Formula	Space group	System	Functional	Remark	Result	lab value
scheelite-type BaMoO<sub>4</sub>(0 0 1) slab	-	-	band alignment in G0W0 (on r²SCAN's bands)	-	G0W0 ionization potential 8.47 eV; G0W0 electron affinity of the most stable surface 1.98 eV	-
orthorhombic GeS<sub>2</sub>(1 1 1) slab	Fdd2, No. 43	-	band alignment in G0W0 (on r²SCAN's bands)	-	G0W0 ionization potential 7.69 eV; electron affinity χ at the G_0W_0 level 3.55 eV; G0W0 driving force for photocatalytic hydrogen evolution at pH 7 0.48 eV; hole driving force for water oxidation (G0W0, pH 7) 2.44 eV; limiting overpotential available for splitting neutral water at the most stable facet from one-shot GW 0.48 eV	-
dysprosium aluminum oxide (DyAlO<sub>3</sub>)	Pnma, No. 62	(1 0 0) surface plane	band alignment in G0W0 (on r²SCAN's bands)	about 0.4 eV less on a face of like energy; 4f levels left out	G0W0 ionization potential 8.69 eV; electron affinity χ at the G_0W_0 level 0.13 eV; G0W0 valence band offset (hole barrier) from rutile TiO<sub>2</sub> 0.51 eV; minimum band offset relative to rutile TiO<sub>2</sub> (G0W0) 0.51 eV	-
FKO<sub>4</sub>SSn(1 0 0) slab	P-1, No. 2	-	band alignment in G0W0 (on r²SCAN's bands)	-	G0W0 ionization potential 7.14 eV; G0W0 electron affinity of the most stable surface 0.83 eV	-
zinc-blende AsGa(1 1 0) slab	-	-	band alignment in G0W0 (on r²SCAN's bands)	-	G0W0 ionization potential 5.75 eV; G0W0 electron affinity of the most stable surface 4.47 eV	ionisation energy 5.47 eV ((110) face, 300 K, photoelectric threshold), electron affinity 4 eV (zinc blende, single crystal, (110) face, cleaved in UHV)
Ba2Bi2O5	P21/c	(100) surface, against: water	G0W0@r²SCAN, with the vacuum from r²SCAN	-	G0W0 ionization potential 5.75 eV; electron affinity χ at the G_0W_0 level 2.41 eV	-
BaMg2P2	P-3m1	(11-20) surface, atoms: as cut	band alignment in G0W0 (on r²SCAN's bands)	-	G0W0 ionization potential 4.99 eV; electron affinity χ at the G_0W_0 level 2.85 eV	-
zinc telluride (ZnTe)	F-43m, No. 216	(1 1 0) surface plane	band alignment in G0W0 (on r²SCAN's bands)	-	G0W0 ionization potential 6.20 eV; electron affinity χ at the G_0W_0 level 3.58 eV	ionisation energy 5.75 eV ((110) face); ZnTe (F-43m): electron affinity 3.5 eV (approximate value)